DFT results

crystal & space group & case & theory & result & experiment \\
\hline
Y2Mg2Zn15 & R-3m, No. 166 & - & r2SCAN meta-GGA & r2SCAN electron-phonon resistivity at 300 K in the lowest-resistivity direction, including any SOC correction 15.87 μΩ cm & - \\
ScTi4N4 & I4/m, No. 87 & spin-orbit: if heavy & r2SCAN meta-GGA & r2SCAN electron-phonon resistivity at 300 K in the lowest-resistivity direction, including any SOC correction 16.50 μΩ cm; maximum-to-minimum directional resistivity ratio from r2SCAN with any spin-orbit coupling correction 1.91; electron-phonon resistivity at 77 K in the Ziman approximation 1.16 μΩ cm; r2SCAN phonon-limited temperature coefficient of resistivity α at 300 K with any correction for spin-orbit coupling 0.484 % per K; Drude relaxation time at 300 K (r2SCAN, with any spin-orbit correction) 14.4 fs; r2SCAN plasma energy including any spin-orbit correction 3.75 eV & - \\
In3Se4 & R-3m, No. 166 & spin-orbit: if heavy & r2SCAN meta-GGA & r2SCAN electron-phonon resistivity at 300 K in the lowest-resistivity direction, including any SOC correction 70.21 μΩ cm; maximum-to-minimum directional resistivity ratio from r2SCAN with any spin-orbit coupling correction 7.51; r2SCAN Ziman electron-phonon resistivity at 77 K, SOC-corrected where applicable 22.45 μΩ cm; r2SCAN phonon-limited temperature coefficient of resistivity α at 300 K with any correction for spin-orbit coupling 0.340 % per K; Drude relaxation time at 300 K 4.5 fs; unscreened plasma frequency ω_p from the r²SCAN functional 3.31 eV & - \\
Nb5PS4 & P-6m2 & spin-orbit: if heavy & r2SCAN meta-GGA & r2SCAN electron-phonon resistivity at 300 K in the lowest-resistivity direction, including any SOC correction 17.18 μΩ cm; maximum-to-minimum directional resistivity ratio from r2SCAN with any spin-orbit coupling correction 1.40; electron-phonon resistivity at 77 K in the Ziman approximation 2.20 μΩ cm; r2SCAN phonon-limited temperature coefficient of resistivity α at 300 K with any correction for spin-orbit coupling 0.397 % per K; Drude relaxation time at 300 K (r2SCAN, with any spin-orbit correction) 9.5 fs; r2SCAN plasma energy including any spin-orbit correction 4.92 eV & - \\
ScNbB4 & P6/mmm, No. 191 & spin-orbit: if heavy & r2SCAN meta-GGA & r2SCAN electron-phonon resistivity at 300 K in the lowest-resistivity direction, including any SOC correction 6.90 μΩ cm; maximum-to-minimum directional resistivity ratio from r2SCAN with any spin-orbit coupling correction 1.76; electron-phonon resistivity at 77 K in the Ziman approximation 0.35 μΩ cm; r2SCAN phonon-limited temperature coefficient of resistivity α at 300 K with any correction for spin-orbit coupling 0.525 % per K; Drude relaxation time at 300 K (r2SCAN, with any spin-orbit correction) 30.9 fs; r2SCAN plasma energy including any spin-orbit correction 4.43 eV & - \\
Ti2NbGeC & Cmcm, No. 63 & spin-orbit: if heavy & r2SCAN meta-GGA & r2SCAN electron-phonon resistivity at 300 K in the lowest-resistivity direction, including any SOC correction 18.86 μΩ cm; maximum-to-minimum directional resistivity ratio from r2SCAN with any spin-orbit coupling correction 3.48; r2SCAN Ziman electron-phonon resistivity at 77 K, SOC-corrected where applicable 2.88 μΩ cm; r2SCAN phonon-limited temperature coefficient of resistivity α at 300 K with any correction for spin-orbit coupling 0.415 % per K; Drude relaxation time at 300 K (r2SCAN, with any spin-orbit correction) 15.2 fs; r2SCAN plasma energy including any spin-orbit correction 3.16 eV & - \\
Ca2N & R-3m & spin-orbit: if heavy & r2SCAN meta-GGA & r2SCAN electron-phonon resistivity at 300 K in the lowest-resistivity direction, including any SOC correction 6.65 μΩ cm; maximum-to-minimum directional resistivity ratio from r2SCAN with any spin-orbit coupling correction 21.10; r2SCAN Ziman electron-phonon resistivity at 77 K, SOC-corrected where applicable 0.86 μΩ cm; r2SCAN phonon-limited temperature coefficient of resistivity α at 300 K with any correction for spin-orbit coupling 0.411 % per K; Drude relaxation time at 300 K 63.1 fs; unscreened plasma frequency ω_p from the r²SCAN functional 2.82 eV & plasma energy 2.78 eV (Drude-Lorentz fit to reflectivity) \\
TiNbGe4 & F222, No. 22 & spin-orbit: if heavy & r2SCAN meta-GGA & r2SCAN electron-phonon resistivity at 300 K in the lowest-resistivity direction, including any SOC correction 21.79 μΩ cm; maximum-to-minimum directional resistivity ratio from r2SCAN with any spin-orbit coupling correction 1.16; r2SCAN Ziman electron-phonon resistivity at 77 K, SOC-corrected where applicable 2.94 μΩ cm; r2SCAN phonon-limited temperature coefficient of resistivity α at 300 K with any correction for spin-orbit coupling 0.374 % per K; Drude relaxation time at 300 K (r2SCAN, with any spin-orbit correction) 11.0 fs; r2SCAN plasma energy including any spin-orbit correction 4.41 eV & - \\
Sc2MgB6 & P6/mmm, No. 191 & spin-orbit: if heavy & r2SCAN meta-GGA & r2SCAN electron-phonon resistivity at 300 K in the lowest-resistivity direction, including any SOC correction 7.37 μΩ cm; maximum-to-minimum directional resistivity ratio from r2SCAN with any spin-orbit coupling correction 3.25; r2SCAN Ziman electron-phonon resistivity at 77 K, SOC-corrected where applicable 0.32 μΩ cm; phonon-limited temperature coefficient of resistivity α (300 K) 0.587 % per K; Drude relaxation time at 300 K (r2SCAN, with any spin-orbit correction) 20.7 fs; r2SCAN plasma energy including any spin-orbit correction 4.16 eV & - \\
TiGeAs & P4/nmm, No. 129 & spin-orbit: if heavy & r2SCAN meta-GGA & r2SCAN electron-phonon resistivity at 300 K in the lowest-resistivity direction, including any SOC correction 17.20 μΩ cm; maximum-to-minimum directional resistivity ratio from r2SCAN with any spin-orbit coupling correction 6.23; r2SCAN Ziman electron-phonon resistivity at 77 K, SOC-corrected where applicable 3.14 μΩ cm; r2SCAN phonon-limited temperature coefficient of resistivity α at 300 K with any correction for spin-orbit coupling 0.374 % per K; Drude relaxation time at 300 K (r2SCAN, with any spin-orbit correction) 9.2 fs; r2SCAN plasma energy including any spin-orbit correction 4.71 eV & - \\
V2NH & R-3m & spin-orbit: if heavy & r2SCAN meta-GGA & r2SCAN electron-phonon resistivity at 300 K in the lowest-resistivity direction, including any SOC correction 19.33 μΩ cm; maximum-to-minimum directional resistivity ratio from r2SCAN with any spin-orbit coupling correction 1.21; r2SCAN Ziman electron-phonon resistivity at 77 K, SOC-corrected where applicable 1.43 μΩ cm; phonon-limited temperature coefficient of resistivity α (300 K) 0.452 % per K; Drude relaxation time at 300 K (r2SCAN, with any spin-orbit correction) 11.9 fs; r2SCAN plasma energy including any spin-orbit correction 4.48 eV & - \\
L12 Cu3Al & - & spin-orbit: if heavy & r2SCAN meta-GGA & r2SCAN electron-phonon resistivity at 300 K in the lowest-resistivity direction, including any SOC correction 3.99 μΩ cm; maximum-to-minimum directional resistivity ratio from r2SCAN with any spin-orbit coupling correction 1.00; r2SCAN Ziman electron-phonon resistivity at 77 K, SOC-corrected where applicable 0.61 μΩ cm; r2SCAN phonon-limited temperature coefficient of resistivity α at 300 K with any correction for spin-orbit coupling 0.366 % per K; Drude relaxation time at 300 K (r2SCAN, with any spin-orbit correction) 15.0 fs; r2SCAN plasma energy including any spin-orbit correction 9.05 eV & - \\